SiYZn in P6<sub>3</sub>/mmc
functional: r2SCAN meta-GGA
calculated density: 5.17 g/cm3
decomposition energy ΔE<sub>d</sub> (compound minus competing phases): 8 meV/atom
atomisation energy per atom: 4.14 eV atom⁻¹
D(E<sub>F</sub>): 0.44 per eV per atom

Cs<sub>2</sub>F<sub>6</sub>Te in Fm-3m
functional: r2SCAN+rVV10
ΔH<sub>f</sub>: -2.6 eV atom⁻¹

stibiocolumbite (NbO<sub>4</sub>Sb)
functional: HSE06 hybrid DFT
calculated energy band gap: 3.7 eV
experiment: band gap = 3.1 eV (powder, diffuse reflectance)

HfTe in P4/nmm
functional: r2SCAN meta-GGA
net magnetization: 0.0 Bohr magnetons per atom

LiNa<sub>2</sub>S<sub>4</sub>Sb in I-42m
functional: HSE06 hybrid DFT
calculated energy band gap: 3.2 eV

Au<sub>3</sub>K<sub>2</sub>P<sub>2</sub>Rb in R-3m
functional: r2SCAN meta-GGA
m<sub>h</sub>* along the heaviest direction: 0.89 m_e
hole density-of-states effective mass: 2.12 m_e
vertical energy spacing from the valence band edge to the next band below: 0.68 eV
smallest energy separation to the next band among states near the valence band maximum: 0.26 eV

NiSi<sub>4</sub> in R-3m, treated as non-magnetic
functional: r2SCAN meta-GGA
volume: 17 A^3/atom

CoRh2Zn in Pmc21
functional: r2SCAN meta-GGA
calculated density: 10.50 g/cm3
decomposition energy ΔE<sub>d</sub> (compound minus competing phases): 9 meV/atom
atomisation energy per atom: 4.48 eV atom⁻¹
D(E<sub>F</sub>): 0.47 per eV per atom

AlAuZn in F-43m
functional: r2SCAN meta-GGA
volume: 18 A^3/atom

As<sub>3</sub>Ge<sub>2</sub>Li in Cc, start: r²SCAN
functional: GW (G0W0 from r2SCAN)
calculated energy band gap: 0.9 eV

AlPd<sub>2</sub>Si in Fm-3m, wavelength: 633, thickness: 10
functional: PBEsol, for the best-conducting or the mean polarisation
E<sub>pl</sub> of the lowest plasmon mode (best-conducting or average polarization): 18.14 eV

Pt<sub>2</sub>Sc<sub>2</sub>SnTe in P-4m2
functional: HSE06 hybrid DFT
calculated energy band gap: 0.6 eV